Computed values

crystal, space group, system, method, remark, result, experimental value
Sr2GeO2S2, C2/m, -, GGA-PBEsol, -, B0 71 GPa, -
VNi5, F-43m, -, SevenNet-l3i5 (machine-learned potential), -, E_form -0.04 eV per atom, -
Pd2CuSn, Fm-3m, -, BEEF-vdW, -, density of states within about 0.2 eV of the Fermi energy 0.406 states/eV per atom; mean carrier speed at the Fermi energy 8.755 10⁵ m/s, -
IBrCl2, P-1, -, r2SCAN+D3(BJ), -, mean atomic volume 31.9 Å^3/atom, -
ZrW2AlC4, C2/m, -, GGA-PBEsol, -, calculated E_gap 0.00 eV, -
ScCoBC, Pm, Pm order with 33% unlike pairs, AM05, doubtful: it includes the strain energy of another functional's geometry, E_form -0.32 eV per atom, -
Ru3RhAl4, Cmmm, -, PET-OMat-S (machine-learned potential), -, Hill shear modulus 100.5 GPa; VRH Young's modulus 257.0 GPa; VRH Poisson's ratio 0.278; longitudinal wave velocity of the polycrystalline aggregate 6.446 km s⁻¹; transverse sound velocity vt of the polycrystalline aggregate 3.572 km s⁻¹; Debye temperature from elastic wave velocities 497.0 K, -
Ta2N, P-31m, "+2.4% uniaxial strain along [1-100], other dimensions held", GGA-PBEsol, -, density of states within about 0.2 eV of the Fermi energy 0.365 states/eV per atom; E_strained − E_unstrained 11.00 meV per atom; uniaxial normal stress (compression negative) 11.05 GPa, -
SiGe3N4O2, P1, "+4.5% biaxial strain in the (001) plane, other dimensions held", r2SCAN+rVV10, -, effective mass of electrons 0.32 mₑ, -
VReFe4, F-43m, +1% biaxial strain in the (001) plane, r²SCAN, doubtful, mean atomic volume 12.6 Å^3/atom, -
Nb2NiBi, P21/m, -, r²SCAN, -, mean atomic volume 18.3 Å^3/atom, -
C18H16O4S2, P21/c, -, M11, -, calculated Eg (direct) 8.141 eV, -
LiCuAg3Zn4, Imm2, "+1.5% biaxial strain in the (010) plane, other dimensions held", GGA-PBEsol, -, density of states within about 0.2 eV of the Fermi energy 0.274 states/eV per atom; E_strained − E_unstrained 4.412 meV per atom; average in-plane stress (σxx + σyy)/2 (tensile > 0) 3.152 GPa, -
PbMn4Se2Te3, I-4m2, -, PET-OMat-S (machine-learned potential), without LO-TO splitting, highest Γ-point phonon frequency 192 cm^-1, -
β-zirconium, Im-3m, -, HSE, -, mean atomic volume 22.9 Å^3/atom, volume 23.72 Å³/atom (diffraction)
BaMgAg2Nb2O8, P-3, on the lattice of BaMgAg2As2O8, r²SCAN, -, Hill shear modulus 33.69 GPa; VRH Young's modulus 92.62 GPa; elastic stiffness coefficient c11 193.8 GPa; elastic stiffness coefficient c12 142.9 GPa; elastic stiffness coefficient c13 74.52 GPa, -
GePBr, P63mc, at 2 GPa, PBEsol+D3(BJ), -, mean atomic volume 20.4 Å^3/atom, -
TiPd6Ge6, P6/mmm, -, r2SCAN+rVV10, -, calculated E_gap 0.00 eV, -
Ta3Ru4Zn, R-3m, -, PET-OMat-S (machine-learned potential), -, mean atomic volume 15.4 Å^3/atom, -
B20 manganese monosilicide, -, +1.5% uniaxial strain along [001], EV93, -, net magnetization 0.50 μ_B/atom, "unstrained MnSi (B20, P213): saturation moment per atom 0.2 μB (spontaneous moment per Mn; helimagnetic in zero field)"
Cd2GeSiAs4, I-42m, on the lattice of Cd2SnSiAs4, r²SCAN, -, density of states within about 0.2 eV of the Fermi energy 0.162 states/eV per atom, -
InTe2, P-3m1, +0.5% biaxial strain in the (10-10) plane, HSEsol, -, calculated E_gap 0.00 eV, -
Nb6Si2BC, C2/m, -, vdW-DF-cx, doubtful: it includes the strain energy of another functional's geometry, E_form -0.66 eV per atom, -
TiMn, P4/nmm, -, BEEF-vdW, doubtful: it relaxed to a cell whose proportions differ from the given one's by over 8%, elastic stiffness coefficient c13 146.1 GPa; elastic stiffness coefficient c33 159.3 GPa; elastic stiffness coefficient c44 65.81 GPa; VRH Poisson's ratio 0.358; longitudinal wave velocity of the polycrystalline aggregate 6.061 km s⁻¹; transverse sound velocity vt of the polycrystalline aggregate 2.854 km s⁻¹, -